First-principles data

β-tin, uniaxial [100] strain of -2.4% by HSE12s (remark: doubtful) → E(ε) − E(0) 3.096 meV per atom
tetragonal HfZr₂SiO₈ in P4̄2m, tetragonal by DFT (PBEsol) → bulk elastic modulus 241 GPa
hexagonal NiNbP₂ in P6₃/mmc, hexagonal by r2SCAN meta-GGA → phonon-limited in-plane resistivity ρab at 300 K 24.16 μΩ cm, c-axis resistivity due to electron-phonon scattering at 300 K 10.04 μΩ cm, λep 0.319, electron mean free path at 300 K 9.209 nm
ScLaAl2Si2 in P-3m1 by DFT (PBEsol) → C33 101.1 GPa, C44 69.67 GPa, intraband plasma frequency ωp (isotropic average) 2.831 eV, c-axis Drude plasma frequency 2.469 eV, directionally averaged resistivity–mean free path product 29.59 10⁻¹⁶ Ω m², ρλ perpendicular to the c-axis 27.02 10⁻¹⁶ Ω m²
rhombohedral Sr₄TeSe₃ in R3̄m, rhombohedral by DFT (PBEsol) → Debye temperature ΘD from the average sound velocity 250.3 K
tetragonal indium arsenate (InAsO₄) in I4₁/a, tetragonal by AK13 (remark: doubtful) → hole effective mass (harmonic mean over directions) 3.326 mₑ
tetragonal BeOsSn in I4mm, tetragonal by N12 → Hill shear modulus 115.0 GPa, Young's modulus (Voigt–Reuss–Hill average) 284.6 GPa, C11 342.5 GPa, C12 115.3 GPa, C13 115.0 GPa, C33 262.0 GPa
tetragonal SrAuSi₃ in I4mm, tetragonal by r2SCAN meta-GGA → density ρ 6.318 g/cm3, average nearest-neighbor distance 2.672 Å, unit-cell parameter a 4.408 Å, cell parameter along the c axis 9.977 Å, mean first-shell distance at the Si site 2.527 Å [observed: a = 4.409, c = 9.947 Å]
cubic Mg₃HgSe₄ in P4̄3m, cubic by r2SCAN meta-GGA → ΔEf -1.16 eV atom⁻¹
tetragonal Y₃ScAu₄ in P4/mmm, tetragonal by HSE06 hybrid DFT → ΔEf -0.88 eV atom⁻¹
cubic barium aluminum niobate (Ba₂AlNbO₆) in Fm3̄m, cubic by HSE06 hybrid DFT → unit-cell parameter a 7.950 Å, density ρ 6.485 g/cm3, average nearest-neighbor distance 2.145 Å
LaHf2Ga2 in I4/mmm by r2SCAN meta-GGA → ΔEf -0.42 eV atom⁻¹